Simulation summary

[r2SCAN+rVV10] BiSnCl5 in C2: net magnetic moment = 0.00 μB per atom
[r2SCAN+U] DyCrO3 in R3c: volume = 11.1 Å³ per atom [experiment: DyCrO3 (Pnma): volume = 10.97 Å³/atom (diffraction)]
[r²SCAN] Pr2IrPt3 in P4332 (remark: 4f moments left out): net magnetic moment = 0.00 μB per atom
[r2SCAN+rVV10] Ca2SnS4 in I-42d: formation energy = -1.58 eV per atom
[HSE] NaNiO2 in P3_121: calculated band gap = 2.92 eV
[r2SCAN+U] CuCoF3 in Pmn2_1: largest atomic moment = 2.62 μB, magnetisation = 0.00 T, lead of parallel spins over the best other order = -6 meV per magnetic atom
[r²SCAN] Ag2CrSi in F-43m (remark: the magnetic order is undecided): largest atomic moment = 3.62 μB, magnetisation = 0.68 T, size of the spin polarisation at Fermi level = 41 %, lead of parallel spins over the best other order = 2 meV per magnetic atom
[HSE] Ca4V3O7 in R-3: largest atomic moment = 2.24 μB, magnetisation = 0.00 T, lead of parallel spins over the best other order = -113 meV per magnetic atom
[r2SCAN+U] Fe2VO5 in P-1: bulk modulus = 127 GPa
[r2SCAN+U] VMoO3 in R3c: bulk modulus = 205 GPa
[r²SCAN] Ba2CuInS4 in P-4m2: density = 3.97 g/cm³, energy above competing phases = 103 meV/atom, cohesive energy = 4.22 eV/atom
[r²SCAN] NaMnO2 in C2/c: lead of the best altermagnetic order over the best other = 0.1 meV per magnetic atom, mean altermagnetic splitting = 0.104 eV, largest altermagnetic splitting = 0.27 eV